When PbSc2RuO6 [R3] (+2% biaxial strain in the (0001) plane) is calculated with r²SCAN, the total magnetic moment per atom is 0.20 μB per atom.
When HfCoPt<sub>2</sub> [No. 123] is calculated with PBEsol+SOC, the total magnetic moment per atom is 0.21 μB per atom.
When Sr<sub>2</sub>FeO<sub>2</sub>F<sub>2</sub> [No. 139] (uniaxial strain ∥ [110]: -2.4%) is calculated with optB88-vdW, the total magnetic moment per atom is 0.46 μB per atom.
When WCo2 [Immm] is calculated with PBEsol+SOC, the total magnetic moment per atom is 0.28 μB per atom.
When NaMoCl<sub>6</sub> [No. 148] (uniaxial strain ∥ [0001]: +2%) is calculated with OFR2, the total magnetic moment per atom is 0.12 μB per atom.
When Ni<sub>2</sub>SiO<sub>4</sub> [No. 227] (biaxially strained by -1.5% in the (111) plane) is calculated with r²SCAN, the total magnetic moment per atom is 0.57 μB per atom.
When MoVS<sub>2</sub>Se<sub>2</sub> [No. 156] (pressurized to 1 GPa) is calculated with r2SCAN+D3(BJ), the total magnetic moment per atom is 0.16 μB per atom.
When BaFeSO [No. 11] is calculated with PBEsol+SOC, the total magnetic moment per atom is 0.00 μB per atom.
When Ba2LaRuO6 [P-1] (+1% biaxial strain in the (100) plane) is calculated with rev-vdW-DF2 (remark: not the ground state), the total magnetic moment per atom is 0.30 μB per atom.
We ran GGA-PBEsol on FePtPdCu [No. 22] and found that its total magnetic moment per atom is 0.95 μB per atom.
When hexagonal FeGe [P6/mmm] (+3% biaxial strain in the (10-10) plane, other dimensions held) is calculated with r²SCAN, the total magnetic moment per atom is 1.19 μB per atom. Experimentally, unstrained FeGe (cubic B20, P213) has a saturation moment per atom of 0.5 μB.
We ran HSE on Na2MnSnS4 [I-4] (+1% biaxial strain in the (001) plane) and found that its total magnetic moment per atom is 0.00 μB per atom.
We ran PBEsol+SOC on Ti2Au3Ag [P4mm] and found that its total magnetic moment per atom is 0.11 μB per atom.
When GeCu<sub>2</sub>O<sub>4</sub> [No. 15] is calculated with r²SCAN, the total magnetic moment per atom is 0.00 μB per atom.
When CoFeO3 [R3c] is calculated with WC, the total magnetic moment per atom is 0.00 μB per atom.
We ran r2SCAN-L on LaCo<sub>2</sub>As<sub>2</sub> [No. 69] and found that its total magnetic moment per atom is 0.36 μB per atom. In the lab, LaCo2As2 (I4/mmm) shows a net moment of 0.176 μB/atom (with 1.98 Co atoms per formula unit, at 10 K, from the magnetisation in a field, on a polycrystal).
We ran DFT-LDA on FePt [No. 38] and found that its total magnetic moment per atom is 1.63 μB per atom. In the lab, FePt (L1_0, P4/mmm) shows a saturation moment per atom of 1.7 μB (approximate value, magnetometry).
When CoV [No. 221] is calculated with HSE, the total magnetic moment per atom is 1.01 μB per atom.
When FeCo<sub>3</sub>B<sub>2</sub> [No. 42] is calculated with HSEsol, the total magnetic moment per atom is 1.22 μB per atom.
We ran BEEF-vdW on CaFe<sub>2</sub>I<sub>6</sub> [No. 12] and found that its total magnetic moment per atom is 0.89 μB per atom.
When Bi<sub>2</sub>RuAlO<sub>6</sub> [No. 148] is calculated with TM, the total magnetic moment per atom is 0.10 μB per atom.
When Cu<sub>2</sub>SnSiO<sub>6</sub> [No. 25] is calculated with r2SCAN+D3(BJ) (remark: not the ground state), the total magnetic moment per atom is 0.20 μB per atom.
When B2 FeAl is calculated with DFT-LDA, the total magnetic moment per atom is 0.32 μB per atom.
When SrMnSn [No. 129] (using the BaMnSn cell parameters) is calculated with HISS, the total magnetic moment per atom is 0.00 μB per atom.
When SrRuO3 [I4/mcm] (+0.5% biaxial strain in the (110) plane) is calculated with DFT-LDA, the total magnetic moment per atom is 0.27 μB per atom. Experiment gives unstrained SrRuO3 (GdFeO3-type orthorhombic perovskite, Pnma) a saturation moment per atom of 0.32 μB (approximate).
When ErRh2PtB [P4/mmm] is calculated with HSE, the total magnetic moment per atom is 0.60 μB per atom.
When FePt<sub>2</sub>Ni [No. 65] is calculated with optB88-vdW, the total magnetic moment per atom is 1.17 μB per atom.
We ran r²SCAN on VRuFe4 [F-43m] (on the lattice of TaRuFe4) (remark: doubtful) and found that its total magnetic moment per atom is 1.64 μB per atom.
We ran GGA-PBEsol on Pt<sub>4</sub>NiHg [No. 123] (remark: doubtful) and found that its total magnetic moment per atom is 0.23 μB per atom.
When EuAgSF [No. 129] is calculated with LDA+U, the total magnetic moment per atom is 1.75 μB per atom.
When MnGa2S4 [I-4] (-1.5% biaxial strain in the (001) plane) is calculated with DD-r2SCANH, the total magnetic moment per atom is 0.71 μB per atom.
When TiMoS<sub>2</sub>Te<sub>2</sub> [No. 187] is calculated with optB88-vdW, the total magnetic moment per atom is 0.03 μB per atom.